compound & space group & case & experimental value & functional & remark & result \\
\hline
TaV$_3$N$_4$ & R$\bar{3}$m & - & - & WC & - & electronic DOS in a window of about ±0.2 eV centered on the Fermi energy 0.765 states/eV per atom \\
AlGa3O6 & R3 & -1.5% biaxial strain in the (0001) plane & - & PBEsol & - & average electron effective mass 0.26 m0 \\
SrCaFe$_2$O$_6$ & P4/mmm & +3% biaxial strain parallel to (100), zero out-of-plane strain & - & PBE & doubtful & total energy per atom referenced to zero strain 18.21 meV per atom \\
SnPtSSe3 & P3m1 & - & - & PBE+D3(BJ) & doubtful: it relaxed to a cell whose proportions differ from the given one's by over 8% & cell volume per atom 21.9 Å3/atom \\
barium disilicide (BaSi$_2$) & P6/mmm & - & a = 4.39, c = 4.83 Å (diffraction); BaSi2 (orthorhombic BaSi2 type, Pnma): density 3.68 g/cm³ & PBEsol & - & lattice parameter a 4.102 Å; cell parameter along the c axis 5.014 Å; density ρ 4.398 g/cm^3; mean distance to the closest neighbouring atom 2.728 Å; shortest Ba–X distance (X in the first shell) 3.449 Å; longest Ba–X distance (X = first-shell neighbor) 3.449 Å \\
SC16 aluminum arsenide & - & - & AlAs (zincblende, F-43m): density 3.7 g/cm³ (298 K) & PBEsol & - & density ρ 4.039 g/cm^3; mean distance to the closest neighbouring atom 2.428 Å; lattice parameter a 6.946 Å; average distance from the As site to its 4 nearest neighbors 2.485 Å \\
TeMoO$_6$ & - & 2D sheet & - & PBEsol & doubtful & EA 7.98 eV \\
Sn$_2$GaTaO$_6$ & P4/mmm & - & - & SevenNet-l3i5 (machine-learned potential) & - & lowest Γ-point phonon frequency excluding acoustic modes (imaginary reported as negative) -162.5 cm⁻¹ \\